Calculated properties

Compound	Space group	Case	lab value	Method	Remark	Result
IrPd3	P-6m2	external pressure of 6 GPa	-	PBEsol	-	Fermi-level density of states 1.696 states/eV per atom
NiRuSi2	P21	(100) in-plane biaxial strain of +1.6%, no out-of-plane cell relaxation	-	LDA	-	ΔE vs. the undeformed cell 9.628 meV atom⁻¹; avg. in-plane stress (+ = tension) 8.057 GPa
AlBN2	P3m1	(0001) in-plane biaxial strain of -4.5%, no out-of-plane cell relaxation	-	r²SCAN	-	ΔE vs. the undeformed cell 73.89 meV atom⁻¹; avg. in-plane stress (+ = tension) -34.29 GPa
Ba2ZrTiS6	P-3m1	-3.6% biaxial strain in the (11-20) plane	-	rev-vdW-DF2	-	cell volume per atom 23.2 Å³/atom
Ru2CuAl6	C2/m	at 10 GPa	-	optB88-vdW	-	electronic density of states near the Fermi level (within about 0.2 eV) 0.199 states/eV per atom
HfO8TiZr2	I-42m	-1.5% uniaxial strain parallel to [001]	-	r²SCAN	-	ΔE vs. the undeformed cell 2.533 meV atom⁻¹; uniaxial normal stress (compression negative) -4.691 GPa
orthorhombic CKNS	-	-	formation enthalpy -47 kcal/mol (298 K)	PET-OMAD-S (machine-learned potential)	-	enthalpy of formation -0.43 eV atom⁻¹
AuCl2Li	R-3m	constrained to the LiAgCl2 lattice	-	PBE+D3	-	hole conductivity effective mass (directional harmonic mean) 1.034 mₑ
anti-CdCl2-type Cs2O	-	(0001) in-plane biaxial strain of +2.4%, no out-of-plane cell relaxation	-	LDA	-	frequency of the lowest Γ-point optical mode (negative values denote imaginary frequencies) 53.45 1/cm
Sb	P4/mmm	-	Sb (R-3m): volume 30.14 Å³/atom (diffraction)	r²SCAN	-	cell volume per atom 29.4 Å³/atom
BiLaPdSb	P4/nmm	-	-	r2SCAN+SOC	-	electronic density of states near the Fermi level (within about 0.2 eV) 0.566 states/eV per atom
β-NaS	-	+0.5% (0001) biaxial strain	unstrained NaS (P63/mmc): highest zone-centre phonon 450 cm⁻¹ (powder, Raman)	PBEsol	without LO-TO splitting	maximum zone-center phonon frequency (no LO-TO splitting) 442 1/cm
1T-HfSe2	P-3m1	-	-	PBEsol	doubtful: it includes the strain energy of another functional's geometry	enthalpy of formation -1.38 eV atom⁻¹
Ga4ScAlN6	Cm	-3.6% uniaxial strain along [001], other dimensions held	-	r²SCAN	-	hole conductivity effective mass (directional harmonic mean) 0.725 mₑ; uniaxial normal stress (compression negative) -11.40 GPa
delafossite PdCoO2	R-3m	-	-	PW91	-	⟨v_F⟩ 4.547 10⁵ m/s
Al2NP	P3m1	+1% (0001) biaxial strain	-	PBEsol	-	unit-cell edge length a 3.494 angstrom; c-axis lattice parameter 5.736 angstrom; calculated density 2.709 g/cm^3; average distance from each atom to its closest neighbor 2.031 angstrom; distance from phosphorus to the closest atom in its first coordination shell 2.255 angstrom; maximum first-shell bond length around phosphorus 2.362 angstrom
cubic perovskite O3PbSn	Pm-3m	-	O3PbSn (Fd-3m): band gap 2.8 eV (powder, UV-vis diffuse reflectance)	GW (G0W0@PBE)	-	theoretical electronic band gap 2.15 eV
NaScNb2O6	P4/mmm	-	-	PBEsol	doubtful: it includes the strain energy of another functional's geometry	enthalpy of formation -2.51 eV atom⁻¹
BPTe4	I222	-	-	PBE+D3(BJ)	-	electronic density of states near the Fermi level (within about 0.2 eV) 0.290 states/eV per atom
Sr2NiMoO6	Fm-3m	+2% biaxial strain in the (001) plane	-	PBEsol	-	magnetization M 0.20 μB per atom
GeNi3PtSi3	Pm	external pressure of 6 GPa	-	PBEsol	-	electronic density of states near the Fermi level (within about 0.2 eV) 0.290 states/eV per atom
HfSi2Ta	Pmmm	-	-	PBE+SOC	-	electronic density of states near the Fermi level (within about 0.2 eV) 0.502 states/eV per atom; ⟨v_F⟩ 5.738 10⁵ m/s
CdNi2Cl6	-	sheet, on the lattice of MnNi2Cl6	-	PBEsol	-	maximum site-projected spin moment 1.446 μB
Cu6Sn5	C2/c	+1% (001) biaxial strain	-	PET-MAD-S 1.6 (machine-learned potential)	-	ΔE vs. the undeformed cell 1.493 meV atom⁻¹; avg. in-plane stress (+ = tension) 1.328 GPa
GaSr3	Fm-3m	-	-	PBEsol	-	electronic density of states near the Fermi level (within about 0.2 eV) 0.815 states/eV per atom; ⟨v_F⟩ 3.377 10⁵ m/s; G_H 5.65 GPa; Young's modulus (Voigt–Reuss–Hill average) 15.32 GPa; elastic constant C11 19.89 GPa; elastic constant C12 16.47 GPa
C2TaW	R-3m	+1.6% uniaxial strain parallel to [1-100]	-	PBEsol	-	theoretical electronic band gap 0.00 eV
AlGaInScSe6	R3	-	-	SevenNet-0 (machine-learned potential)	-	G_H 16.98 GPa; Young's modulus (Voigt–Reuss–Hill average) 46.95 GPa; elastic constant C11 95.31 GPa; elastic constant C12 60.96 GPa; elastic constant C13 47.71 GPa; elastic constant C33 96.61 GPa
Si8Ti3Zr	Amm2	+0.75% uniaxial strain parallel to [100]	-	PBEsol	-	ΔE vs. the undeformed cell 0.702 meV atom⁻¹; uniaxial normal stress (compression negative) 1.920 GPa
AlNbO4	P-4m2	-	-	PBE	-	cell volume per atom 10.1 Å³/atom
Cd4HgMg3S8	Pm	-	-	LDA	-	theoretical E_g (direct) 1.241 eV
LiBiPb2O6	R3	-	-	r2SCANh	-	theoretical E_g (direct) 2.110 eV
As4O8Zr7	P-1	-	-	SevenNet-l3i5 (machine-learned potential)	doubtful: it relaxed to a cell whose proportions differ from the given one's by over 8%; without LO-TO splitting	maximum zone-center phonon frequency (no LO-TO splitting) 645 1/cm